Computed values

Within r2SCAN, HfCoAl2 (space group P4/mmm) is found to have a density of states within about 0.4 eV of the Fermi level of 0.508 states/eV per atom, a spin polarisation near the Fermi level of -14.75 % and a largest spin moment on one atom of 0.857 μB.
The As_Te defect (site 1 of 2) in Pt4SSe5Te2 (space group #156) (sublattice concentration 1/6) was studied in MS1, where its density of states within about 0.4 eV of the Fermi level equals 0.263 states/eV per atom.
Within mBEEF, Lu substituting for Zr in MgZrF6 (space group Fm-3m) (1 in 4) is found to have a net spin moment of the cell of 1 μB and a largest spin moment on one atom of 0.103 μB.
Within HSE06, ScIn2GaN4 (space group #12) is found to have a calculated band gap of 1.97 eV.
Within MS-B86bl, the InAu2Sb(11-20) surface (space group #187) (t_film = 6.5 Å) is found to have a work function of 4.46 eV.
Within HSE06, the Ba5ZnIn2(010) surface (space group #55) (t_film = 14.1 Å) (remark: doubtful: it includes the strain energy of another functional's geometry) is found to have a surface energy of 0.28 J/m2.
Within HISS, the Co3Zn(11-20) surface (space group #166) (t_film = 7.5 Å) (remark: doubtful: the cells may be in different spin or electronic states, so their differences needn't come from the stated change) is found to have a net moment of 1.37 μB/atom.
Within vdW-DF2, the La2PtSe(11-20) surface (space group #194) (t_film = 6.2 Å) is found to have an electron affinity of 3.27 eV.
Within TM, the Si_Sc^0 defect in Sc3Si5 (space group #157) (24-atom simulation cell, Sc-rich chemical potentials) (remark: doubtful: it includes the strain energy of another functional's geometry) is found to have a defect formation energy of 4.76 eV.
Within PBEsol, the (100) surface of Th2NBiO (space group I-4m2) (6.1 Å film) is found to have a mean distance to the nearest neighbour of 2.433 Å, a distance between the film's outermost nuclei of 4.051 Å and a shortest distance between two atoms of 2.212 Å.
ScVFe4 (space group #216) was studied in mBEEF (remark: doubtful), where its density of states within about 0.4 eV of the Fermi level equals 0.768 states/eV per atom, its spin polarisation near the Fermi level equals -44.42 % and its largest spin moment on one atom equals 2.497 μB.
the Cu2InAlSe4(100) surface (space group #121) (t_film = 14.2 Å) was studied in r2SCAN, where its electron affinity equals 4.24 eV.
Experimentally, MnRu2Sb (Fm-3m) has an ordered moment of 4.4 μB (for Mn, neutron diffraction). MnRu2Sb (space group Fm-3m) was studied in HSE12s, where its density of states within about 0.4 eV of the Fermi level equals 0.316 states/eV per atom, its spin polarisation near the Fermi level equals 45.55 % and its largest spin moment on one atom equals 4.339 μB.
the CuGaAl(100) surface (space group #129) (t_film = 4.1 Å) was studied in r2SCAN+D3(BJ) (remark: doubtful), where its density of states within about 0.2 eV of the Fermi level equals 0.353 states/eV per atom.
Within PBEsol, the Cu_Mn defect in AlB2-type manganese diboride (sublattice concentration 1/8) is found to have a density of states within about 0.4 eV of the Fermi level of 0.331 states/eV per atom, a spin polarisation near the Fermi level of 18.49 %, a net spin moment of the cell of 3.859 μB and a largest spin moment on one atom of 2.334 μB.
Within SOGGA, the V_S^0 defect in barium zinc oxysulfide (BaZnOS) (space group #29) (32-atom supercell, referenced to the pure elements) (remark: doubtful: it includes the strain energy of another functional's geometry) is found to have a defect formation energy of 3.41 eV.
The Bi_Sb defect in La5Ni2Sb (space group #69) (sublattice concentration 1/4) was studied in PBEsol, where its substitution energy equals 0.48 eV.
Within PBEsol, MgLa2Zn4Si3 (space group #115) is found to have an elastic constant C33 of 131.0 GPa, an elastic constant C44 of 59.94 GPa and a Poisson's ratio (Hill average) of 0.244.
The Cl_F defect (site 1 of 2) in silver hexafluorotantalate (AgTaF6) (space group #132) (sublattice concentration 1/24) was studied in MS-PBEl (remark: doubtful: it includes the strain energy of another functional's geometry), where its substitution energy equals 2.20 eV.
Pb2Ca2SbBiS (space group I4mm) was studied in LDA, where its calculated band gap equals 0.53 eV.
Within PBEsol, the Te_Nb defect in gadolinium niobate (GdNbO4) (space group #15) (sublattice concentration 1/4) (remark: doubtful) is found to have a calculated gap between filled and empty levels of 0.065 eV.
The Zn_Fe defect in FePtPdNi5 (space group #123) (sublattice concentration 1/4) was studied in PBEsol+DMFT, where its largest lasting moment of a d shell in the paramagnet equals 2.617 μB and its largest instantaneous moment of a d shell equals 2.813 μB.
Within r2SCAN+SOC, TiIrGe (space group #62) is found to have a density of states within about 0.4 eV of the Fermi level of 0.646 states/eV per atom.
Within r2SCAN, WMo2O8 (space group P-3m1) is found to have a density of states within about 0.4 eV of the Fermi level of 0.273 states/eV per atom.